{"compound": "MoSeTe", "system": "nanosheet, double layer, interlayer rotation 180°, Te at the Mo top site", "method": "HSE06", "calculated bandgap energy [eV]": 1.20}
{"compound": "Ti₂NbVSi₃Pd", "space_group": "#47", "system": "periodic 2/2 multilayer", "method": "PBEsol", "formation enthalpy [eV per atom]": -0.54}
{"compound": "NaAgCl2", "space_group": "P4/mmm", "system": "1 + 1 superlattice", "method": "BLYP", "Hill-averaged shear modulus GH [GPa]": 10.30, "Young's modulus (Voigt–Reuss–Hill average) [GPa]": 27.63, "isotropic Poisson ratio (VRH)": 0.341, "isotropic aggregate VP [km s⁻¹]": 3.480, "aggregate shear-wave velocity VS [km s⁻¹]": 1.708, "θD^el [K]": 198.8}
{"compound": "In₃GaTe₂S₂", "space_group": "#156", "method": "LDA", "effective mass of electrons [mₑ]": 0.10}
{"compound": "HgPbMg₂Se₄", "space_group": "#156", "system": "periodic 2/2 multilayer", "method": "PBEsol", "remark": "doubtful", "reciprocal of the direction-averaged inverse hole effective mass [mₑ]": 0.258}
{"compound": "Y₂Te₂Se", "system": "nanosheet, two monolayers in the same orientation, tellurium above tellurium", "method": "HSE06", "CBM depth below vacuum [eV]": 4.97}
{"compound": "Ru₂ZnGe", "space_group": "#123", "method": "BLYP", "formation enthalpy [eV per atom]": 0.02}
{"compound": "WMoCo₃Ni₃", "space_group": "#156", "system": "periodic 2/2 multilayer", "method": "revPBE", "mean density of states in a window of roughly ±0.4 eV centred on EF [states/eV per atom]": 0.982}
{"compound": "wurtzite AlSb", "method": "PBE+D3(BJ)", "V/N [Å³ per atom]": 29.2, "observed": "AlSb (F-43m): volume = 28.86 Å³/atom (diffraction)"}
{"compound": "cubic SrTiO₃", "method": "PBEsol", "remark": "doubtful", "reciprocal of the direction-averaged inverse hole effective mass [mₑ]": 1.125}
{"compound": "C15 YIr2", "space_group": "Fd-3m", "method": "PBE", "mean density of states in a window of roughly ±0.4 eV centred on EF [states/eV per atom]": 0.711}
{"compound": "AlInB₂Sb₄", "space_group": "#115", "system": "periodic 2/2 multilayer", "method": "PBEsol", "mean density of states in a window of roughly ±0.4 eV centred on EF [states/eV per atom]": 0.133}